Calculated properties

Formula, Symmetry, Functional, Atomic volume [Å³ per atom], expt.
ThNTe, #139, r2SCAN+rVV10, 25, -
LiTiCl4, #119, r2SCAN+rVV10, 21, -
dichromium pentafluoride (Cr2F5), #69, DFT-PBE, 16, Cr2F5 (C2/c): volume 12.85 Å³/atom (diffraction)
Mn5FeGa2, #115, r2SCAN+rVV10, 13, -
Sr4FeO5, #63, r2SCAN+U, 16, -
As3S6I, #1, r2SCAN+D4, 29, -
Cd2GeSi3As4, #1, DFT-r2SCAN, 23, -
ScOsSi, P-62m, DFT-r2SCAN, 15, -
Ba4MnO4N, #129, DFT-r2SCAN, 19, -
perchlorate of potash (KClO4), #121, DFT-PBE, 18, "KClO4 (Pnma): volume 14.80 Å³/atom (120 K, diffraction)"
Tl2ZrBr6, #128, rev-vdW-DF2, 32, -
Cs3K4AsTe2, #194, DFT-PBE, 50, -
Gd2Cu10P7, #166, DFT-r2SCAN, 16, -
BaAg2C3S2, #166, r2SCAN+rVV10, 18, -
Cs2PbCrCl6, P4/mnc, r2SCAN+U+rVV10, 30, -
La2PtSi2, Immm, DFT-r2SCAN, 23, -
eskolaite (chromium sesquioxide), -, DFT-PBE, 10, volume 9.65 Å³/atom (diffraction)
Fe2GeN3, #9, DFT-r2SCAN, 11, -
Hf2(CN2)N2, #164, r2SCAN+rVV10, 12, -
Rb2CoPdCl6, P4/mmm, r2SCAN+U+rVV10, 24, -
Cs2HfTe3, #15, r2SCAN+rVV10, 44, -
TaFeC, #129, DFT-r2SCAN, 12, -
LiFeS2, P3m1, DFT-r2SCAN, 20, -
ReFeAl4, #65, DFT-r2SCAN, 14, -
C2H3N2Cl2, #2, r2SCAN+D4, 14, -
CaFe2F6, #12, r2SCAN+U, 13, -
Ba2MgMoO6, #166, r2SCAN+rVV10, 14, -
Ag2CrF6, #1, r2SCAN+U, 14, -
strontium metagermanate (SrGeO3), #19, DFT-r2SCAN, 15, "SrGeO3 (C2/c): volume 15.91 Å³/atom (293 K, diffraction)"
MgCoO2, #12, DFT-r2SCAN, 9, -
CsCu3S2, C2/m, r2SCAN+rVV10, 19, -
PbHgF4, #123, r2SCAN+rVV10, 15, -